formula & symmetry & case & functional & remark & result & expt. \\
\hline
La2ScTiO6 & P4/mmm & at 2 GPa & RPBE & - & electronic DOS in a window of about ±0.2 eV centered on the Fermi energy 0.389 states/eV per atom; spin polarization near E_F 38.26 % & - \\
low quartz (O2Si) & - & - & HSE06@PBE & - & computed bandgap 7.53 eV & band gap 9.0 eV (quartz, approximate) \\
rhombohedral LaO12Pb3Ta3 & R3m, rhombohedral & -1% uniaxial strain parallel to [0001] & PBEsol & - & computed direct gap E_g,dir 2.843 eV & - \\
GaIn2Se3 & - & freestanding sheet, uniaxial strain ε_xx = -0.5%, x ∥ shortest lattice vector & HSE06@PBE & - & E_vac − E_VBM 6.27 eV & - \\
trigonal GeSi2 & P-3m1, trigonal & +2.4% uniaxial strain parallel to [1-100] & PBEsol & - & min. optical phonon freq. at Γ (imag. as negative) 69.55 cm-1 & - \\
α-CuInSe2 & - & +1.6% uniaxial strain parallel to [110] & PBEsol & - & lattice parameter a 5.812 Å; lattice parameter c 11.49 Å; crystallographic density D_x 5.758 g cm⁻³; mean nearest-neighbour distance 2.454 Å; shortest In nearest-neighbour distance 2.620 Å; distance from In to its farthest first-shell neighbor 2.626 Å & unstrained CuInSe2 (chalcopyrite, I-42d): a = 5.785, c = 11.56 Å (298 K), density 5.74 g/cm³ \\
Sc3GaN4 & R-3m & - & HSE06+D3(BJ) & - & computed direct gap E_g,dir 2.750 eV & - \\
tetragonal GeOSe & P4/nmm, tetragonal & keeping the ZrOSe lattice & r2SCAN & - & electronic DOS in a window of about ±0.2 eV centered on the Fermi energy 0.415 states/eV per atom; C11 106.2 GPa; C12 98.59 GPa; C13 134.8 GPa; C33 89.78 GPa; C44 -41.49 GPa & - \\
trigonal Bi2GeHg & P3m1, trigonal & - & PET-MAD-S 1.6 (machine-learned potential) & - & Voigt–Reuss–Hill shear modulus 7.81 GPa; polycrystalline Young's modulus (Hill) 21.96 GPa; C11 53.44 GPa; C12 40.99 GPa; C13 26.53 GPa; C33 56.40 GPa & - \\
Ag5Cl4Br & I4/mmm & - & GFN1-xTB (tight binding) & - & cell volume per atom 22.5 Å³ per atom & - \\
Ge2SbAsTe5 & P3m1 & -1% biaxial strain in the (0001) plane & rev-vdW-DF2 & - & energy relative to the unstrained structure 1.531 meV/atom; ⟨σ_∥⟩ (tension positive) -0.844 GPa & - \\
orthorhombic TaW3 & Ama2, orthorhombic & +1.5% uniaxial strain parallel to [001] & PET-OMat-S (machine-learned potential) & - & energy relative to the unstrained structure 2.807 meV/atom; uniaxial stress σ (positive in tension) 3.562 GPa & - \\
CaF2-type NiSi2 & - & -0.75% uniaxial strain parallel to [110] & GFN1-xTB (tight binding) & without LO-TO splitting & highest-frequency Γ mode without LO–TO splitting 210 cm-1 & - \\
NbMoS4 & P-6m2 & - & LDA & doubtful: it includes the strain energy of another functional's geometry & formation energy -1.12 eV per atom & - \\
tetragonal As3CsHg4 & P4/mmm, tetragonal & - & LAK & - & electronic DOS in a window of about ±0.2 eV centered on the Fermi energy 0.300 states/eV per atom & - \\
TaTe4W & - & freestanding sheet & RPBE & - & electronic DOS in a window of about ±0.2 eV centered on the Fermi energy 0.290 states/eV per atom & - \\
monoclinic AlGa3In2N6 & Pm, monoclinic & +1.5% (001) biaxial strain, out-of-plane dimension fixed & mBJ & - & computed direct gap E_g,dir 1.477 eV & - \\
trigonal CdS2Zn & P3m1, trigonal & (0001) in-plane biaxial strain of -1.2% & HSE06 & - & computed bandgap 2.42 eV & - \\
triclinic CuH12N2O6Sn & P-1, triclinic & (100) in-plane biaxial strain of +1.5% & MS2 & - & m_h* (harmonic average over directions) 2.959 mₑ; highest spin magnetic moment among all atomic sites 0.687 μB & - \\
zinc-blende ZnS & F-43m & - & PBEsol & without LO-TO splitting & highest-frequency Γ mode without LO–TO splitting 281 cm-1 & highest zone-centre phonon 276.9 cm⁻¹ (inelastic neutron scattering at room temperature) \\
tetragonal MgO2 & I41/amd, tetragonal & - & PBE & - & cell volume per atom 12.8 Å³ per atom & - \\
ScGaP2O8 & P-4 & +2% biaxial strain in the (001) plane & r2SCAN & doubtful & m_h* (harmonic average over directions) 5.297 mₑ & - \\
rhombohedral CGePb2 & R3m, rhombohedral & - & PET-OMAD-S (machine-learned potential) & - & min. optical phonon freq. at Γ (imag. as negative) 38.06 cm-1 & - \\
tetragonal CdNi2O4 & I41/a, tetragonal & - & BLYP & - & electronic DOS in a window of about ±0.4 eV centered on the Fermi energy 0.306 states/eV per atom; spin polarization near E_F 66.97 %; highest spin magnetic moment among all atomic sites 0.743 μB & - \\
hexagonal Au2BiSn & P-6m2, hexagonal & - & PBE & - & cell volume per atom 25.7 Å³ per atom & - \\
hexagonal Fe2Pd & P-6m2, hexagonal & - & PBEsol & doubtful & crystallographic density D_x 9.502 g cm⁻³; mean nearest-neighbour distance 2.586 Å; lattice parameter c 12.70 Å; average distance from the Fe site to its 12 nearest neighbors 2.611 Å & - \\
L12 LaSn3 & Pm-3m & - & PBE+D3 & - & bulk modulus B 59 GPa & bulk modulus 51.5 GPa (295 K, from elastic constants of the neutron phonon dispersion) \\
InGaAlP3 & P3m1 & - & HSEsol & - & computed direct gap E_g,dir 1.921 eV & - \\
cubic AgLiMgSn & F-43m, cubic & - & PET-MAD-S 1.6 (machine-learned potential) & - & Voigt–Reuss–Hill shear modulus 17.78 GPa; polycrystalline Young's modulus (Hill) 48.20 GPa; C11 59.09 GPa; C12 54.01 GPa; C44 47.76 GPa; Poisson's ratio ν_H in the Hill approximation 0.356 & - \\
monoclinic Nb3P5Ta2 & C2/m, monoclinic & - & r2SCAN & - & crystallographic density D_x 8.083 g cm⁻³; mean nearest-neighbour distance 2.471 Å; lattice parameter a 12.05 Å; cell parameter along the b axis 3.557 Å; lattice parameter c 8.743 Å; ∠(a, c) of the conventional cell 119.3 deg & - \\
Na3LiGe4 & Pnma & - & PET-OMat-S+D3(BJ) (machine-learned potential) & - & bulk modulus B 25 GPa & - \\
trigonal BeHgS4Zn2 & P3m1, trigonal & - & MACE-MPA-0 (machine-learned potential) & - & Voigt–Reuss–Hill shear modulus 28.43 GPa; polycrystalline Young's modulus (Hill) 74.88 GPa; C11 101.7 GPa; C12 51.27 GPa; C13 40.36 GPa; C33 150.5 GPa & - \\